Calculated properties

In the lab, Mn3WO6 (Ni3TeO6-type, R3) shows an ordered moment of 4.4 μB (for Mn, 5 K, neutron powder diffraction). We ran DFT (r2SCAN) on Mn3WO6 (R-3) (remark: not the ground state) and found that its largest spin moment on one atom is 4.492 μB and its median energy of the optical transitions is 5.206 eV.

When unstrained NbCuO3 (C2/m) is measured, the smallest direct gap is 2.09 eV (powder, diffuse reflectance). We ran GW (G0W0@r2SCAN) on monoclinic NbCuO3 (P2_1/c) ((001) plane strained biaxially by -2%) and found that its theoretical smallest direct gap is 1.341 eV and its median energy of the optical transitions is 5.193 eV.

We ran DFT (r2SCAN) on orthorhombic Pt2Ni3Co5 (Amm2) and found that its density of states within about 0.2 eV of the Fermi level is 0.899 states/eV per atom, its spin polarisation near the Fermi level is -67.34 % and its largest spin moment on one atom is 2.001 μB.

We ran DFT (PBEsol) on monoclinic ordered Ba0.5Sr0.5AgAuSnSe4 (P2) ((001) plane strained biaxially by +2%) and found that its volume is 27.2 Å³/atom.

When tetragonal AuSrP (I-4m2) is calculated with DFT (PBEsol), the lowest optical phonon at the zone centre (negative if imaginary) is 58.17 cm⁻¹.

Experiment gives Sb2O3 (valentinite, Pccn) a density of 5.67 g/cm³ (listed as specific gravity). We ran DFT (PBEsol) on hexagonal Sb2O3 (diantimony trioxide) (P6_3mc) and found that its density is 7.166 g/cm³, its mean distance to the nearest neighbour is 2.086 Å, its lattice constant a is 7.407 Å, its lattice constant c is 5.688 Å and its mean distance from the Sb site to its first shell of neighbours is 2.361 Å.

When hexagonal SnSe (tin(II) selenide) (P6_3/mmc) (keeping the SnS lattice) is calculated with DFT (r2SCAN), the density of states within about 0.2 eV of the Fermi level is 0.200 states/eV per atom and the mean Fermi velocity is 7.267 10⁵ m/s.

We ran DFT (LDA) on CsBiS2 (R3m) and found that its elastic Debye temperature is 216.2 K.